Calculated properties

Crystal  Space group  System  Method  Volume [A^3/atom]  measured
cubic RbCdF$_{3}$  Pm$\bar{3}$m  (110)-plane biaxial strain: -2.25%  CHGNet 0.3.0+D3(BJ) (machine-learned potential)  17.5  -
orthorhombic Li$_{4}$NiF$_{7}$  Pmn2$_{1}$  -  PBE+U  12.0  -
monoclinic Ge$_{4}$SSe$_{3}$  P2$_{1}$  ε_[010] = +1.2%, uniaxial  rev-vdW-DF2  22.9  -
C15 ScAl2  Fd-3m  -  RPBE  18.6  -
AlB2-type NbB2  P6/mmm  -  revPBE  9.3  -
W3TaS4Se4  P3m1  +0.8% biaxial strain in the (0001) plane  GFN1-xTB (tight binding)  18.0  -
14H-SiC  P3m1  -1.5% biaxial strain in the (10-10) plane  GFN1-xTB (tight binding)  11.0  unstrained SiC (P3m1): volume = 10.35 Å³/atom (diffraction)
LaAg  Pm-3m  -  r2SCAN  27.8  volume = 26.58 Å³/atom (diffraction)
hexagonal Ta$_{2}$InC  P6$_{3}$/mmc  -  WC  15.4  -
orthorhombic GaAl$_{4}$P$_{5}$  Imm2  ε_[010] = -1%, uniaxial  PBE  20.8  -
cubic CsTlF$_{3}$  Fm$\bar{3}$m  (110)-plane biaxial strain: -0.8%  PET-OMAD-S (machine-learned potential)  21.5  -
hexagonal K$_{3}$Sb  -  -  PBE  43.8  volume = 42.02 Å³/atom (diffraction)
rhombohedral Ag$_{2}$Cu$_{3}$NiIn$_{2}$  R3m  pressurized to 3 GPa  vdW-DF-cx  14.9  -
Sn3S4Se2  P3m1  +2.4% biaxial strain in the (0001) plane  MACE-MPA-0+D3(BJ) (machine-learned potential)  24.3  -
monoclinic Pt$_{2}$Ni$_{2}$GeSi$_{3}$  Pm  (100)-plane biaxial strain: -1.6%  PET-OMat-S (machine-learned potential)  14.0  -
monoclinic La$_{2}$In$_{2}$N$_{3}$F$_{3}$  Pm  -  SevenNet-l3i5+D3(BJ) (machine-learned potential)  16.1  -
Mg4As2O9  P-3  at 8 GPa  PBE  9.7  -
orthorhombic Nb$_{2}$AsP  Imm2  -  RPBE  17.3  -
orthorhombic SnSiO$_{4}$  Cmmm  pressurized to 4 GPa  rigid-ion Morse (force field)  9.9  -
cubic Cu$_{2}$O  Pn$\bar{3}$m  ε_[111] = +3%, uniaxial  PBEsol  12.6  unstrained Cu2O (Pn-3m): volume = 12.96 Å³/atom (diffraction)
orthorhombic Ni$_{4}$As$_{3}$Bi  Pmm2  ε_[100] = -1.5%, uniaxial  MACE-MPA-0 (machine-learned potential)  15.7  -
W3Re  Pm-3n  -  MACE-MPA-0 (machine-learned potential)  15.6  -
trigonal Ge$_{5}$Si$_{3}$  P3m1  pressurized to 0.5 GPa  MACE-MPA-0 (machine-learned potential)  22.1  -
Al2SeS  P-3m1  -  revPBE+D3(BJ)  22.4  -